Computed values

Experimentally, unstrained ScTe (P63/mmc) has a volume of 24.71 Å³/atom (293 K, diffraction).
Task: estimate the r2SCAN result for scandium monotelluride (ScTe) (P63/mmc, hexagonal) (+1.6% biaxial strain parallel to (0001)).
Answer: mean atomic volume 25.8 A^3/atom

Task: estimate the r2SCAN result for Li4Cl3Br (Pm-3m, cubic).
Answer: lattice parameter a 5.215 angstrom, mass density 2.506 g/cc, mean NN distance 2.607 angstrom and mean interatomic distance between lithium and its 6 nearest neighbouring atoms 2.607 angstrom

Q: What does PBEsol give for CsAcSeTe (R3m)?
A: The lowest Γ-point phonon frequency excluding acoustic modes (imaginary reported as negative) is 48.18 cm⁻¹.

Q: What does LAK give for Hf3FeRh2 (P4/mmm, tetragonal)?
A: The electronic density of states near the Fermi level (within about 0.2 eV) is 0.600 states/eV per atom, the degree of spin polarisation around E_F is 21.31 % and the highest spin moment of any atom is 1.832 Bohr magnetons.

Task: estimate the TASK result for FeCr2SnO6 (R3, rhombohedral).
Answer: electronic density of states near the Fermi level (within about 0.2 eV) 0.489 states/eV per atom, degree of spin polarisation around E_F 100 % and highest spin moment of any atom 3.927 Bohr magnetons

Task: estimate the r2SCAN result for BaScCuTe3 (Cmcm, orthorhombic).
Answer: computed VBM–CBM gap 0.49 eV

Q: What does SOGGA give for Zr3ON (R-3, rhombohedral)?
A: The electronic density of states near the Fermi level (within about 0.2 eV) is 0.486 states/eV per atom.

Task: estimate the PBEsol result for Ir2Co4AlGa5 (I4/mmm, tetragonal).
Answer: total magnetic moment per atom 0.08 Bohr magnetons per atom

Task: estimate the PBEsol result for YPt2Cu (P4/mmm, tetragonal) (keeping the YPt2Pd lattice).
Answer: (ρλ)_ab 23.92 10⁻¹⁶ Ω m² and ρλ along the c-axis 22.05 10⁻¹⁶ Ω m²

Q: What does HSE06 give for Ta2WB6 (R-3m)?
A: The mean atomic volume is 9.0 A^3/atom.

Q: What does LDA (VWN) give for CsBeSb (P-6m2)?
A: The m_h* (harmonic average over directions) is 0.309 m_0.

Task: estimate the LDA result for Rb2HgGeSe4 (I-4).
Answer: m_h* (harmonic average over directions) 0.526 m_0

Q: What does HSE06 give for Zr4HfRu (P4/mmm) (remark: without LO-TO splitting)?
A: The maximum zone-center phonon frequency (no LO-TO splitting) is 231 cm⁻¹.

Measurements on unstrained BN (cubic, F-43m) find a refractive index of 2.12. Measurements on unstrained BN (hexagonal, P63/mmc) find an exciton binding energy of 130 meV.
Q: What does HSE06+BSE give for boron nitride (BN) (P-6m2, hexagonal) (ε_[0001] = +0.5%, uniaxial)?
A: The binding energy E_b of the lowest-energy direct exciton is 0.695 eV, the energy of the lowest optically active exciton is 5.117 eV and the refractive index at 589 nm including excitonic effects is 2.175.

Task: estimate the PBEsol result for Cd2Zn4SeS5 (P1, triclinic) (ε_[001] = +1%, uniaxial) (remark: without LO-TO splitting).
Answer: maximum zone-center phonon frequency (no LO-TO splitting) 322 cm⁻¹

Q: What does PBEsol give for ScInN2 (P3m1)?
A: The elastic tensor component C33 is 156.7 GPa, the elastic tensor component C44 is 48.53 GPa, the ν (Hill average) is 0.349, the longitudinal wave speed c_L in a polycrystal is 6.179 km s⁻¹, the polycrystalline transverse sound velocity is 2.978 km s⁻¹ and the Debye temperature from elastic constants is 406.2 K.